Calculated properties

Crystal & Space group & Case & experiment & Functional & Remark & Result \\
\hline
Sc3In3Al2N8 & P2/m & - & - & PET-OMat-S (machine-learned potential) & - & heat of formation -0.8 eV/atom \\
Na2GeBr3Cl & Amm2 & - & - & DFT-HSE06 & - & max. Γ phonon freq. (computed cell) 198.7 cm^-1 \\
ScNb2B4 & Immm & - & - & DFT-r2SCAN & - & lattice parameter a 3.129 Å; b 3.385 Å; lattice parameter c 14.20 Å; volumetric mass density 6.051 g/cc; average nearest-neighbor distance 2.091 Å \\
Ru2CuAl3 & P4/mmm & - & - & HISS & - & computed electronic band gap 0.0 eV \\
NbAu4 & I4/m & under uniaxial strain of -0.8% in the [001] direction & - & DFT-HSE06 & - & average volume per atom 17 A^3/atom \\
HfNbCu2Si4 & P4mm & - & - & DFT-PBEsol & without LO-TO splitting & maximum zone-center phonon frequency (no LO-TO splitting) 376 cm^-1 \\
TaCu2In & Fm-3m & at the lattice parameters of TaOs2In & - & DFT-HSE06 & - & computed electronic band gap 0.0 eV \\
NaScOsH6 & F-43m & - & - & DD-RSH-CAM & - & computed min. direct gap 4.805 eV \\
Ga3PSb2 & P3m1 & at p = 1 GPa & - & SevenNet-l3i5 (machine-learned potential) & - & average volume per atom 26 A^3/atom \\
TiSi3C4 & P-4m2 & at p = 16 GPa & - & DD-r2SCANH & - & computed electronic band gap 1.9 eV \\
ZrV2N3 & P4/nmm & at the lattice parameters of ZrTi2N3 & - & DFT-r2SCAN & - & average nearest-neighbor distance 2.037 Å; average of the 6 shortest interatomic distances from the V site 2.167 Å \\
Sr3PtO4 & I4/mmm & - & - & DFT-HSE06 & doubtful: two programs disagree under PBEsol & computed electronic band gap 3.3 eV \\
Al4NP2As & P-4m2 & - & - & DFT-r2SCAN & - & computed min. direct gap 1.327 eV \\
MoNi4 & I4/m & +1.5% biaxial strain in the (001) plane & - & DFT (LDA) & - & average DOS within approximately ±0.2 eV of the Fermi level 0.962 states/eV per atom; strain energy per atom 4.036 meV/atom; avg. in-plane stress (+ = tension) 4.032 GPa \\
CdZn2Se2Te & P3m1 & - & - & DFT-PBEsol & - & lowest zone-centre optic mode frequency (negative when imaginary) 29.37 cm^-1 \\
KCaClBr2 & Cmcm & - & - & DFT-HSE06 & - & hole effective mass (harmonic mean over directions) 1.377 m_e; GH 10.32 GPa; Hill Young's modulus EH 26.37 GPa; Poisson's ratio from the Hill-averaged bulk and shear moduli 0.277; longitudinal sound velocity vl (polycrystalline) 3.397 km s⁻¹; aggregate shear-wave velocity VS 1.886 km s⁻¹ \\
CoCu5 & Cmmm & - & - & DFT-PBEsol & - & heat of formation 0.1 eV/atom \\
CsHSe & P-1 & - & - & WC & - & average volume per atom 32 A^3/atom \\
brookite (titanium(IV) oxide) & - & under uniaxial strain of +1.6% in the [001] direction & - & DFT-PBEsol & - & strain energy per atom 1.743 meV/atom; applied uniaxial stress (σ > 0 for tension) 3.283 GPa \\
TiVW & I4mm & - & - & DFT-PBEsol & - & lowest zone-centre optic mode frequency (negative when imaginary) 192.9 cm^-1 \\
Sr2Ca2Sb2S & I4/mmm & - & - & r2SCAN-L & - & average volume per atom 33 A^3/atom \\
In4AlP4Sb & Imm2 & under uniaxial strain of +0.75% in the [010] direction & - & PET-OMAD-S (machine-learned potential) & - & strain energy per atom 0.333 meV/atom; applied uniaxial stress (σ > 0 for tension) 0.535 GPa \\
Be2SSe & P-4m2 & -1.6% uniaxial strain along [110] & - & DFT-PBEsol & - & computed electronic band gap 2.2 eV \\
Br2ICl & C2/m & - & - & rVV10 & - & hole effective mass (harmonic mean over directions) 1.388 m_e; GH 6.17 GPa; Hill Young's modulus EH 16.27 GPa; max. Γ phonon freq. (computed cell) 238.5 cm^-1; enthalpy of mixing ΔH_mix from the Cmcm end members BrCl and BrI -18.80 meV/atom; Poisson's ratio from the Hill-averaged bulk and shear moduli 0.318 \\
Ca3AlN3 & P4/mmm & - & - & DFT-HSE06 & without LO-TO splitting & maximum zone-center phonon frequency (no LO-TO splitting) 1008 cm^-1 \\
3R-silver gallate & - & - & - & HSE06+BSE & - & 589 nm reflectivity 18.52 %; refractive index n (λ = 589 nm) 2.511 \\
Y4Sc2WO12 & P1 & - & - & DFT-PBEsol & - & static εr 26 \\
ScBa2TaO6 & Amm2 & - & - & PET-OMAD-S (machine-learned potential) & doubtful & lowest zone-centre optic mode frequency (negative when imaginary) 33.29 cm^-1 \\
TaBTe & R-3m & - & - & r2SCAN+D3(BJ) & - & average volume per atom 17 A^3/atom \\
face-centered cubic palladium & - & under uniaxial strain of +1.6% in the [111] direction & unstrained Pd (Fm-3m): plasma energy 5.67 eV (from infrared Drude fit, optical), plasma energy 5.46 eV (Drude fit by eye to infrared optical constants), plasma energy 5.5 eV & DFT-PBEsol & - & average DOS within approximately ±0.2 eV of the Fermi level 2.193 states/eV per atom; average vF 2.975 10⁵ m/s; ħω_p (directional average) 7.491 eV; basal-plane Drude plasma energy ħω_p 7.638 eV; intraband plasma energy for polarisation parallel to the c axis 7.188 eV; (ρλ)_avg over directions 4.104 10⁻¹⁶ Ω m² \\
CoTlSi & P21/m & - & - & DFT-PBEsol & - & lowest zone-centre optic mode frequency (negative when imaginary) 54.60 cm^-1 \\
Pb3TeO4I2 & Amm2 & - & - & DFT-HSE06 & - & computed electronic band gap 2.6 eV \\